Calculated properties

With r2SCAN, we obtain for the 193Ir Mössbauer spectrum of monoclinic Bi$_2$IrO$_8$Pt [P2/m] an Ir quadrupole splitting of 1.95 mm/s, a main component V$_{zz}$ of the EFG tensor at Ir of 12.6 ×10²¹ V/m² and an EFG asymmetry parameter η at the Ir site of 0.20.
Calculations on monoclinic AuSbSrTe$_3$ [P2$_1$/m] with r²SCAN+rVV10 yield a magnitude of e²qQ/h at the Au site of 69.9 MHz and a highest Au NQR frequency of 38.2 MHz.
With r2SCAN, we obtain for rhombohedral B$_6$Ba$_2$CaO$_{12}$ [R-3c] (temperature: 300 K) a phononic part of the thermal conductivity of 2.5 W m⁻¹ K⁻¹, a lattice thermal conductivity κ$_{pure}$ of isotopically pure material of 2.5 W m⁻¹ K⁻¹, a lattice thermal conductivity at a grain size of 100 nm of 1.9 W m⁻¹ K⁻¹, a thermal diffusivity due to phonons of 1.2 mm²/s and a heat-capacity-weighted relative anharmonic linewidth (% of phonon frequency) of 2.5.
With r2SCAN, we obtain for monoclinic CsS$_8$V$_4$ [C2] an electron effective mass along b of 0.62 mₑ, an electron effective mass along the a axis of 2.6 mₑ and an effective mass of electrons along the ab-plane normal of 36 mₑ.
With r²SCAN + spin-orbit coupling, we obtain for monoclinic C$_2$MnN$_2$S$_2$ [C2/m] a MCA constant of 0.0046 MJ/m³ and an E$_{MAE}$ of 0.0035 meV per magnetic atom.
With r2SCAN, we obtain for tetragonal GaIr$_4$Zn$_2$Zr [P4/mmm] a magnitude of e²qQ/h at the Ir site of 82.1 MHz and a highest Ir NQR frequency of 42.5 MHz.
With G0W0 and the Wannier-Mott model, for the lowest exciton, which may be dark or indirect, we obtain for InSb2S4Cl [C2/m] (on the r2SCAN+rVV10 structure) (remark: with the binding by the Wannier–Mott model) a calculated optical (excitonic) gap of 2.29 eV. Measurements on it find a band gap of 1.8 eV (UV-vis diffuse reflectance).
With r2SCAN, we obtain for the 193Ir Mössbauer spectrum of tetragonal B$_2$Ir$_2$LaN [I4/mmm] an Ir quadrupole splitting of 8.20 mm/s, a main component V$_{zz}$ of the EFG tensor at Ir of 53.2 ×10²¹ V/m² and an EFG asymmetry parameter η at the Ir site of 0.00.